First-principles data

orthorhombic Si2GeO6 (C222, no. 21), at 10 GPa
functional: GLLB-SC
mean electron effective mass: 0.61 electron masses

tetragonal GeTiO3 (P4mm, no. 99)
functional: GW (G0W0 from PBE)
theoretical band gap: 3.0 eV

hexagonal LaBr3
functional: GGA-PBE
lowest optical phonon at the zone centre (negative if imaginary): 66.22 cm⁻¹
mean electronic relative permittivity: 4.391
long-wavelength refractive index (mean over directions): 2.095
birefringence (extraordinary less ordinary index): 0.111
lab value: LaBr3 (P63/m): refractive index 2.1 (Ce-doped)

cubic Be4CuZn (F-43m, no. 216)
functional: GGA-PBE
volume: 9 Å³ per atom

cubic ordered Na0.75Rb0.25F (Pm-3m, no. 221)
functional: PBE+D3
mean electron effective mass: 1.11 electron masses

rhombohedral YTlO3 (R32, no. 155)
functional: SevenNet-0 (machine-learned potential)
bulk modulus: 118 GPa

C5SiN8 (I-4)
functional: PET-OMat-S (machine-learned potential)
remark: without LO-TO splitting
highest zone-center phonon frequency: 1214 cm⁻¹

rhombohedral ordered CdS0.6Se0.4 (R3m, no. 160)
functional: GGA-PBEsol
hole mass (harmonic mean over directions): 0.231 m_e

cubic perovskite CsCaBr3 (Pm-3m), at 6 GPa
functional: TPSS
theoretical smallest direct gap: 4.996 eV

trigonal Li6CdIn5 (P3m1, no. 156), -2.4% biaxial strain in the (0001) plane, other dimensions held
functional: GGA-PBEsol
remark: doubtful
density of states within about 0.4 eV of the Fermi level: 0.134 states/eV per atom

trigonal GeSSe (P3m1, no. 156)
functional: r²SCAN+D3(BJ)
remark: without LO-TO splitting
highest zone-center phonon frequency: 368 cm⁻¹

YNbO4 (Cmmm)
functional: LAK
remark: without LO-TO splitting
highest zone-center phonon frequency: 784 cm⁻¹
lab value: YNbO4 (M fergusonite (monoclinic), C2/c): highest zone-centre phonon 815 cm⁻¹ (powder, Raman-active modes only, Raman spectroscopy)

Mg2CdWSe6 (Imm2)
functional: r²SCAN
hole mass (harmonic mean over directions): 0.479 m_e

In4SnSiO10 (Amm2)
functional: LDA
mean electron effective mass: 0.23 electron masses

rock salt ZrC (Fm-3m, no. 225)
functional: optB86b-vdW
density of states within about 0.2 eV of the Fermi level: 0.152 states/eV per atom
mean Fermi velocity: 5.566 10⁵ m/s

monoclinic ordered Sn0.25Si0.75O2 (C2, no. 5)
functional: rigid-ion Morse (force field)
remark: without LO-TO splitting
highest zone-center phonon frequency: 1057 cm⁻¹

trigonal CdBeSSe (P3m1, no. 156)
functional: GGA-PBE
formation energy: -0.6 eV per atom

HfVO4 (Cmmm), +3% biaxial strain in the (001) plane, other dimensions held
functional: AM05
net magnetic moment: 0.2 μB per atom

GaAlO3 (R3c), -3% uniaxial strain along [0001]
functional: GW (G0W0 from PBE)
theoretical smallest direct gap: 5.793 eV
lab value: GaAlO3 (alloy, R-3c): band gap 6.45 eV (film, XPS energy-loss onset)

kesterite Cu2ZnSnSe4 (I-4, no. 82)
functional: GGA-PBEsol
volume: 23 Å³ per atom
lab value: Cu2ZnSnSe4 (I-42m): volume 22.93 Å³/atom (diffraction)

tetragonal Sr2TiSnO6 (I4/m, no. 87), +2% uniaxial strain along [110]
functional: HSE03
theoretical smallest direct gap: 4.070 eV

monoclinic In3Cu5O4 (Pm, no. 6), at 4 GPa
functional: GGA-PBEsol
lattice constant a: 5.160 Å
lattice constant b: 6.166 Å
lattice constant c: 5.565 Å
density: 7.169 g/cm³
mean distance to the nearest neighbour: 1.949 Å

hexagonal TiNbN2 (P-6m2, no. 187), +2% uniaxial strain along [0001]
functional: PET-OMAD-S (machine-learned potential)
energy relative to the unstrained cell: 5.524 meV/atom
uniaxial stress, positive in tension: 9.088 GPa

trigonal PdCo2Si6 (P-3m1, no. 164), -4.5% biaxial strain in the (10-10) plane, other dimensions held
functional: PET-OMAD-S (machine-learned potential)
energy relative to the unstrained cell: 70.11 meV/atom
mean in-plane stress, positive in tension: -20.54 GPa